In experiments on unstrained Fe (Im-3m), the volume is 11.70 Å³/atom (8 K, diffraction). MEAM (force field) predicts that α-Fe (+1% biaxial strain in the (001) plane) has a V/N of 12 Å^3/atom. DFT-PBEsol gives InAlAsSb in R3m (on the lattice of GaAlAsSb) a density of states at the Fermi level of 0.027 states/eV per atom. Measurements on CuAlCr4S8 (cubic breathing pyrochlore (A-site ordered spinel), F-43m) at ambient pressure find a = 9.903 Å (25 K, powder XRD). DFT-PBE gives CuAlCr4S8 in F-43m (at 9 GPa) a lattice constant a of 9.695 Å, a calculated density of 4.045 g/cc, an average distance from each atom to its closest neighbor of 2.254 Å, a shortest S–neighbor distance in the first coordination shell of 2.224 Å, a longest S–X distance (X = first-shell neighbor) of 2.384 Å and a volumetric change of -7.819 %. DFT (r2SCAN) gives tetragonal K2SnCl6 (+3% uniaxial strain along [001], other dimensions held) an average distance from each atom to its closest neighbor of 2.641 Å, a shortest Sn–neighbor distance in the first coordination shell of 2.442 Å and a longest Sn–X distance (X = first-shell neighbor) of 2.469 Å. DFT-PBEsol gives InSbOF5 in C2/m (+2.25% shear strain between [001] and [010]) a calculated Eg (direct) of 1.056 eV. DFT-PBE gives ZrGe2SiO8 in C2 a V/N of 18 Å^3/atom. DFT-PBE predicts that GeSi3O8 in P312 has a relative energy E_rel (reference: P3 ordering) of -0.717 meV per atom. rev-vdW-DF2 predicts that TaV4Si3 in I4/mcm has an electronic DOS in a window of about ±0.4 eV centered on the Fermi energy of 0.768 states/eV per atom. DFT (LDA) gives Ga8Te3Se3S2 in P3m1 a V/N of 25 Å^3/atom. HSE06@PBE gives a sheet of MoSSe a calculated VBM–CBM gap of 2.0 eV. PBE+D3(BJ) predicts that WMo3S8 in Imm2 (+2.4% biaxial strain in the (010) plane) has a hole effective mass mh* harmonically averaged over directions of 0.611 m_0, a strain energy of 16.91 meV per atom and an average in-plane stress (σxx + σyy)/2 (tensile > 0) of 6.404 GPa. MACE-MPA-0 (machine-learned potential) predicts that Ga2PN in P-4m2 (at 4 GPa) (remark: without LO-TO splitting) has a highest optical phonon frequency at Γ of 361 cm-1. DFT (LDA) predicts that Ge2SeTe in R-3m (remark: doubtful: the gap is so narrow that the bands may be crossed or inverted) has a calculated VBM–CBM gap of 0.1 eV. HSEsol predicts that rhombohedral BiFeO3 in R3c has a calculated VBM–CBM gap of 3.3 eV. DFT-PBE predicts that TaSi3C4 in Pm (on the lattice of GeSi3C4) has an electronic DOS in a window of about ±0.2 eV centered on the Fermi energy of 0.331 states/eV per atom. DFT-PBEsol gives CaMn4O8 in R-3m an electronic DOS in a window of about ±0.4 eV centered on the Fermi energy of 0.391 states/eV per atom and an electron spin polarization in an energy window around EF of -98.61 %. DFT-PBE predicts that Al7InN4P4 in Cm (+1% biaxial strain in the (010) plane) has a lattice constant a of 11.69 Å, a b lattice parameter of 6.982 Å, a length of lattice vector c of 8.446 Å, a calculated density of 3.169 g/cc, an average distance from each atom to its closest neighbor of 2.063 Å and a shortest P–neighbor distance in the first coordination shell of 2.329 Å. As measured, SnO2 (rutile, P42/mnm) has a highest zone-centre phonon of 776 cm⁻¹ (B2g Raman). DFT-PBEsol gives anatase-type SnO2 (remark: without LO-TO splitting) a highest optical phonon frequency at Γ of 724 cm-1. RPBE predicts that Cd3CSe in Pmmm has a calculated VBM–CBM gap of 0.0 eV. DFT-PBE gives ScPb2SbO6 in P4/mmm (+1.2% biaxial strain in the (100) plane) an electron band mass of 0.33 m_0. DFT-PBEsol predicts that HgZnSe2 in P3m1 (+1.6% biaxial strain in the (10-10) plane, other dimensions held) has a strain energy of 4.855 meV per atom and an average in-plane stress (σxx + σyy)/2 (tensile > 0) of 1.937 GPa. vdW-DF-C09 predicts that C15 HfZn2 in Fd-3m has a G_Hill of 75.96 GPa, a Hill-averaged Young's modulus of 191.0 GPa, an elastic stiffness coefficient c11 of 231.8 GPa, an elastic stiffness coefficient c12 of 80.73 GPa, an elastic stiffness coefficient c44 of 76.22 GPa and a Poisson's ratio from the Hill-averaged bulk and shear moduli of 0.257. TASK gives CaHgSnSe3 in P-6 (on the lattice of CaHgGeSe3) an electron band mass of 2.15 m_0. DFT (r2SCAN) predicts that TiYSc2O6 in R32 has a calculated density of 4.373 g/cc, an average distance from each atom to its closest neighbor of 2.012 Å, a lattice constant a of 5.548 Å, a length of lattice vector c of 13.79 Å and a mean bond length between the Ti site and its 3 nearest neighbours of 1.940 Å.